Within r2SCAN+rVV10, tetragonal Ca2LaZn [I4/mmm, no. 139] is found to have a net magnetic moment of 0.0 μB/atom. monoclinic Sr2PtAs2 [C2/m, no. 12] was studied in r2SCAN, where its width of the hyperbolic range of photon energy equals 0.45 eV, its chroma C* equals 4, its lightness L* equals 65.9, its redness a* equals 1, its yellowness b* equals -3 and its least plasma energy over polarisations equals 0.81 eV. a (111)-oriented spinel zinc cobaltite surface (spin-restricted) was studied in r2SCAN+U, where its surface energy equals 2.5 J/m2. Within HSEsol, Sr4Nb2O9 [P21/c] is found to have a net magnetic moment of 0.0 μB/atom. Within r2SCAN, monoclinic Pd5Si2 [C2/c, no. 15] is found to have a shear modulus of 33 GPa and a Young's modulus of 94 GPa. Within DD-r2SCANH with spin-orbit coupling, trigonal cadmium hydroxide [P-3m1, no. 164] is found to have an excess of the least direct gap over the band gap by DD-r2SCANH of 0.40 eV. Within time-dependent r2SCAN, orthorhombic Sr4Ru3O12 [Pmn21, no. 31] is found to have a main peak of electron energy loss by TDDFT of 31.1 eV. hexagonal Hf3Cu4Si2 [P-62m, no. 189] was studied in r2SCAN, where its bulk modulus equals 160 GPa. Within r2SCAN's bands with HSE06's correction to the gap (with spin-orbit coupling), schafarzikite-type zinc antimonite (temperature: 900, carriers: holes, doping: 19) is found to have a theoretical band gap with spin-orbit coupling of 3.68 eV. Within r2SCAN+rVV10, kawazulite (Bi2Te2Se) is found to have a lattice thermal conductivity along a at 300 K by the Boltzmann equation in r2SCAN of 2.44 W/(m K), a lattice thermal conductivity along b at 300 K by the Boltzmann equation in r2SCAN of 2.44 W/(m K), a lattice thermal conductivity along c at 300 K by the Boltzmann equation in r2SCAN of 0.72 W/(m K), a free path beyond which half of the heat is carried at 300 K by the Boltzmann equation in r2SCAN of 37.4 nm, a mean lattice thermal conductivity with one isotope of each element at 300 K by the Boltzmann equation in r2SCAN of 1.87 W/(m K) and a share of the heat-carrying phonons' scattering that is by four-phonon collisions at 300 K by the Boltzmann equation in r2SCAN of 8.0 %. In experiments on Bi2Te2Se (R-3m), the thermal conductivity is 1.26 W/(m K) (in the basal plane, 300 K, less the electrons' part, lattice part) and the thermal conductivity is 1.56 W/(m K) (total, zero Seebeck coefficient). cubic yttrium hexaboride [Pm-3m, no. 221] was studied in r2SCAN, where its net magnetic moment equals 0.0 μB/atom. monoclinic Li4Ni3Ti5O16 [P2/m, no. 10] was studied in r2SCAN+U, where its bulk modulus equals 131 GPa. orthorhombic Pb3TiO5 [Pmmn, no. 59] was studied in HSE06, where its theoretical band gap equals 3.4 eV. orthorhombic CuGeAsTe [I212121, no. 24] was studied in HSE06, where its theoretical least direct gap equals 0.49 eV. Within r2SCAN, with HSE06's ε∞, orthorhombic sodium ozonide [Imm2, no. 44] is found to have a largest coupling of a longitudinal thickness vibration of 14.9 %, a largest longitudinal piezoelectric voltage coefficient of 464.4 mV m/N, a largest harvesting figure e31,f²/ε of 6.6 GPa and a largest coupling of a shear thickness vibration of 21.0 %. Within r2SCAN+D4, a (11-23)-oriented rhombohedral Sb4Se2S surface [R-3m, no. 166] is found to have a surface energy of 0.5 J/m2.